Sr2ZrRuO6 in I4/m, -3% biaxial strain in the (001) plane by r2SCAN+rVV10 (remark: doubtful: the average over energy may be far from the value at the Fermi level itself, and can even change the other way) => electronic DOS in a window of about ±0.2 eV centered on the Fermi energy 0.275 states/eV per atom
trigonal GeSn₅ in P3m1, no. 156, uniaxial [0001] strain of -4.5% by PET-OMAD-S (machine-learned potential) => total energy per atom referenced to zero strain 12.42 meV per atom, uniaxial tensile stress (negative in compression) -2.586 GPa
trigonal Nb₄S₆SeTe in P3m1, no. 156 by GFN1-xTB (tight binding) => lowest q = 0 optical phonon frequency ν_opt (minus sign if imaginary) -31.56 cm-1
tetragonal SiZrO₄ in P4̄m2, no. 115, at 3 GPa by PBE => atomic volume 10.3 Å^3/atom; vs experiment: SiZrO4 (I41/amd) at ambient pressure: volume = 10.94 Å³/atom (diffraction)